DFT results

With DFT-LDA, we obtain for Al1 Po2 Tl1 [I4/mcm] (+1.5% biaxial strain parallel to (001)) a volume of 31.4 Å³ per atom.
Calculations on B2 ZnY with optB88-vdW yield a volume of 22.8 Å³ per atom. In experiments on ZnY (Pm-3m), the volume is 22.90 Å³/atom (diffraction).
With DFT (PBEsol), we obtain for cubic Y2O3 [Ia-3] a volume of 14.6 Å³ per atom. When it is measured, the volume is 14.81 Å³/atom (diffraction).
With rev-vdW-DF2, we obtain for Se2 Sn1 Zn1 [P3m1] (external pressure of 6 GPa) a volume of 24.2 Å³ per atom.
With MACE-MPA-0 (machine-learned potential), we obtain for Ca4 Mg1 Sr1 [P4/mmm] a volume of 40.6 Å³ per atom.
With HSE06 hybrid DFT, we obtain for Fe1 Lu1 Si1 [Pnma] a volume of 15.7 Å³ per atom.
Calculations on BaAl2ZrO6 [P21/c] (-1.2% biaxial strain in the (001) plane) with MACE-MPA-0 (machine-learned potential) yield a volume of 14.1 Å³ per atom.
With vdW-DF-cx, we obtain for Cu1 Ru1 W1 [I4mm] a volume of 13.7 Å³ per atom.
With r2SCAN meta-GGA, we obtain for Be5 Hg3 S7 Se1 [P3m1] a volume of 18.7 Å³ per atom.
With r²SCAN-L, we obtain for Mg3 Pd2 Y1 [P6/mmm] a volume of 19.9 Å³ per atom.
Calculations on As1 Ga1 In5 Sb5 [P3m1] (-0.75% biaxial strain parallel to (0001)) with r2SCAN meta-GGA yield a volume of 32.7 Å³ per atom.
With DFT (PBE), we obtain for Cr2 Fe8 Mn2 Tm1 [Immm] a volume of 12.4 Å³ per atom.